First-principles data

Task: estimate the r²SCAN+rVV10 result for a PdRh₈(100) slab in I4/mmm (t_film = 8.0 Å) (remark: doubtful: it includes the strain energy of another functional's geometry).
Answer: specific surface energy 2.96 J/m²

Q: What does r2SCAN give for Cu2NiAl3 in P4/mmm?
A: The computed bandgap energy is 0.00 eV.

Task: estimate the HSE06 result for a GaIn₂As₂Sb(100) slab in I-4m2 (t_film = 4.3 Å).
Answer: computed bandgap energy 1.25 eV

Q: What does PBEsol give for a neutral vacant palladium site (VPd) in AgAuPdSc in I-4m2 (32-atom supercell)?
A: The density of electronic states g(E) within roughly 0.4 eV on either side of the Fermi level is 0.419 states/eV per atom.

Q: What does r²SCAN+D3(BJ) give for Ca₂V₂O₇ (calcium pyrovanadate) in C2/m?
A: The formation energy is -3.02 eV atom⁻¹.
Experiment gives Ca2V2O7 (P-1) a formation enthalpy of -3083 kJ/mol (298 K, Kubaschewski's thermochemical tables).

Q: What does WC give for Ir substituting for Co in VCo3 in Pm-3m (1 in 24)?
A: The density of electronic states g(E) within roughly 0.4 eV on either side of the Fermi level is 0.990 states/eV per atom.

Task: estimate the PBEsol+D3(BJ) result for a neutral vacant hydrogen site (VH) (site 1 of 2) in N₂H₃I₃ in P2₁/m (32-atom supercell).
Answer: net magnetic moment of the simulation cell (spin only) 1 Bohr magnetons and maximum local spin moment 0.460 Bohr magnetons

Q: What does r2SCAN give for Zn₃Cu₂Ta in P4/mmm?
A: The density of electronic states g(E) within roughly 0.2 eV on either side of the Fermi level is 0.341 states/eV per atom.

Q: What does PBEsol give for a Ti₂As(001) slab in Pnma (t_film = 16.3 Å)?
A: The density of electronic states g(E) within roughly 0.2 eV on either side of the Fermi level is 0.964 states/eV per atom.

Task: estimate the HSE06 result for an AlGa₂Pd₂(10-10) slab in P-3m1 (t_film = 11.0 Å) (remark: doubtful: it includes the strain energy of another functional's geometry).
Answer: specific surface energy 1.56 J/m²

Task: estimate the PBEsol result for an AlTi₂(10-10) slab in P-62m (t_film = 13.0 Å).
Answer: WF 3.45 eV

Q: What does r2SCAN give for RhMo₃ in Pm-3n?
A: The bulk modulus K is 280 GPa.

Task: estimate the LDA result for SnSi₆C in P1.
Answer: computed HOMO-LUMO energy gap ΔEHL 0.000 eV

Task: estimate the r2SCAN result for GaCoZr₄ in P4/mcc.
Answer: density of electronic states g(E) within roughly 0.4 eV on either side of the Fermi level 1.194 states/eV per atom

Q: What does Stillinger-Weber (force field) give for ordered Cd₀.₅Zn₀.₃₇₅Hg₀.₁₂₅Se₀.₅Te₀.₅ in Cm?
A: The transverse sound velocity vt of the polycrystalline aggregate is 1.839 km/s and the Debye temperature derived from elastic moduli is 200.8 K.

Task: estimate the PET-OMAD-S (machine-learned potential) result for substitutional beryllium on the boron site (BeB) (5-fold site) in MgB₄ (magnesium tetraboride) in Pnma (1/32 substitution).
Answer: substitution energy 1.29 eV

Q: What does HSE06 give for Zn₃Hg₃S₂Se₄ in P3m1?
A: The computed maximum gap around the Fermi energy is 0.649 eV and the computed HOMO-LUMO energy gap ΔEHL is 0.649 eV.

Q: What does PBEsol give for substitutional zinc on the aluminum site (ZnAl) in Al₄RhMg₂Ge₂ in C2/m (1/16 substitution)?
A: The cell length a is 5.702 angstrom, the unit cell dimension b is 5.695 angstrom, the c-axis length is 10.21 angstrom, the mean distance between the dopant and its 11 nearest neighbours is 2.793 angstrom and the relative change in volume per atom is -0.476 %.

Task: estimate the LDA result for an O'3-sodium nickel oxide(100) slab (t_film = 5.0 Å).
Answer: magnetization M 0.25 μB/atom

Task: estimate the HSE06 result for In2AlAsSb2 in Pm.
Answer: computed maximum gap around the Fermi energy 0.498 eV and computed HOMO-LUMO energy gap ΔEHL 0.498 eV

Task: estimate the LDA result for Au₃Pd₁₂Mo in P4/mmm.
Answer: density of electronic states g(E) within roughly 0.4 eV on either side of the Fermi level 1.105 states/eV per atom

Task: estimate the r²SCAN+D3(BJ) result for VMo₃Se₅Te₃ in Pm.
Answer: cell length a 5.874 angstrom, unit cell dimension b 3.394 angstrom, c-axis length 13.43 angstrom, crystal density 6.925 g/cc, mean nearest-neighbour (NN) spacing 2.552 angstrom and conventional-cell β 90.36 deg

Task: estimate the HISS result for the (001) surface of Nb6Mo5Ru in Immm (6.8 Å film).
Answer: WF 4.77 eV

Task: estimate the PET-OMat-S (machine-learned potential) result for substitutional hafnium on the iridium site (HfIr) in honeycomb lithium iridate (1/6 substitution).
Answer: substitution energy -8.31 eV